BiFeO3 (space group R3m), at 8 GPa by MACE-MPA-0 (machine-learned potential) => volume 12.5 Å³ per atom; vs expt.: BiFeO3 (R3c) at ambient pressure: volume 12.47 Å³/atom (295 K, diffraction)
AgCo2 (space group P-3m1) by PBEsol => density of states within about 0.2 eV of the Fermi level 0.679 states/eV per atom, mean Fermi velocity 4.209 10⁵ m/s, spin polarisation near the Fermi level -52.18 %, largest spin moment on one atom 1.741 μB
BaSrZr2O6 (space group Fm-3m), on the lattice of BaCaZr2O6 by r2SCAN => computed smallest direct gap 3.845 eV
C15 MgZn2 (space group Fd-3m) by PBE => volume 16.2 Å³ per atom; vs expt.: MgZn2 (P63/mmc): volume 16.23 Å³/atom (diffraction)
ordered Mg0.75Zn0.25O (space group P-6m2) by rSCAN => computed smallest direct gap 3.326 eV
W3Ti4MoSi8 (space group Pm), (010) biaxial strain, ε = +0.8% by SevenNet-l3i5 (machine-learned potential) => volume 14.6 Å³ per atom
2H-WSe2 (space group P63/mmc), (0001) biaxial strain, ε = -1% by GW (G0W0 from LDA) (remark: doubtful) => computed band gap 1.13 eV; vs expt.: unstrained WSe2 (2H, P63/mmc): band gap 1.2 eV (bulk, indirect)
KLaSn2O6 (space group P4/mmm), at 2.5 GPa by PBE => computed smallest direct gap 1.911 eV
TiNbO4 (space group P21/c), at the lattice parameters of AlNbO4 by PBE => magnetic moment 0.11 μB per atom
ZrSiC2 (space group P63mc) by PET-OMAD-S (machine-learned potential) (remark: without LO-TO splitting) => highest zone-center phonon 781 cm⁻¹
NaLiNb2O6 (space group R3), (11-20) biaxial strain, ε = +2% by PBEsol => electron effective mass 1.04 electron masses
Ge2HfTiO6 (space group Pmm2) by RPBE (remark: doubtful) => hole mass (harmonic mean over directions) 0.690 m_e
Ni3Fe (space group Pmmn) by r2SCAN => magnetic moment 1.25 μB per atom; vs expt.: Ni3Fe (Pm-3m): saturation moment per atom 1.183 μB (magnetic induction)
Ni by PBEsol => density of states within about 0.2 eV of the Fermi level 1.631 states/eV per atom, mean Fermi velocity 2.919 10⁵ m/s, spin polarisation near the Fermi level -79.17 %, shear modulus (Hill average) 109.6 GPa, Young's modulus (Hill average) 283.8 GPa, elastic constant C11 321.7 GPa; vs expt.: shear modulus 76 GPa (typical value), Young's modulus 207 GPa, C11 246.5 GPa (cubic, single crystal, 298 K)
Mg2LaTaO6 (space group P4/mmm) by PBEsol => formation energy -1.99 eV per atom
beta-Pb3P2O8 by LDA => electron effective mass 0.53 electron masses
MoW6Co (space group P-6m2) by r2SCAN => magnetic moment 0.19 μB per atom
Li2W2O7 (space group P-1), (001) biaxial strain, ε = -2% by GLLB-SC => computed smallest direct gap 5.810 eV; vs expt.: unstrained Li2W2O7 (P-1): optical gap 4.03 eV (powder, absorption onset in UV-Vis diffuse reflectance)
Sb2STe2, 2D form by PBE+D3 (remark: doubtful) => ionization energy 5.83 eV
Cd3Zn3S5Se (space group Cm), (001) biaxial strain, ε = -0.5% by optB88-vdW => electron effective mass 0.14 electron masses
elpasolite Cs2LiYCl6 by r2SCAN (remark: without LO-TO splitting) => highest zone-center phonon 283 cm⁻¹
NiSi2 (space group Fm-3m), +3.6% uniaxial strain along [001] by PBE => density of states within about 0.2 eV of the Fermi level 0.302 states/eV per atom, mean Fermi velocity 6.858 10⁵ m/s, energy relative to the unstrained cell 4.121 meV/atom, uniaxial stress, positive in tension 2.666 GPa
WZrS4 (space group P-6m2) by PBE+D3(BJ) => lattice constant a 3.332 Å, lattice constant c 12.07 Å, density 5.771 g/cm³, mean distance to the nearest neighbour 2.485 Å, shortest distance from Zr to its first shell of neighbours 2.523 Å, longest distance from Zr to its first shell of neighbours 2.523 Å
Na2PtO3 (space group Fddd), (001) biaxial strain, ε = -2% by PBE => hole mass (harmonic mean over directions) 1.947 m_e, energy relative to the unstrained cell 6.175 meV/atom, mean in-plane stress, positive in tension -4.148 GPa
ZrGe2SiO8 (space group Imm2) by r2SCAN => volume 9.8 Å³ per atom
V3O2F4 (space group Pmn21) by PBE => formation energy -2.55 eV per atom
SnSe (space group Cmcm), uniaxial [100] strain of -1% by HSE06@PBE => computed band gap 0.70 eV; vs expt.: unstrained SnSe (orthorhombic GeS type, Pnma): band gap 0.9 eV
Ta2MoCd (space group Fm-3m) by PET-OMAD-S (machine-learned potential) => formation energy 0.27 eV per atom
CaCu2O2 (space group I41/amd), uniaxial [110] strain of -1.6% by r2SCAN => lattice constant a 5.214 Å, lattice constant c 9.581 Å, density 5.080 g/cm³, mean distance to the nearest neighbour 1.935 Å, shortest distance from Ca to its first shell of neighbours 2.283 Å, longest distance from Ca to its first shell of neighbours 2.283 Å
TiV3O8 (space group P2/m), at 15 GPa by rSCAN => density of states within about 0.4 eV of the Fermi level 0.389 states/eV per atom, spin polarisation near the Fermi level 99.23 %, largest spin moment on one atom 1.254 μB
quartz-type BAsO4 (space group P3121) by HSE06@PBE => computed band gap 6.46 eV
Pb3SSeTe (space group Cm) by RPBE (remark: doubtful: it includes the strain energy of another functional's geometry) => formation energy -0.45 eV per atom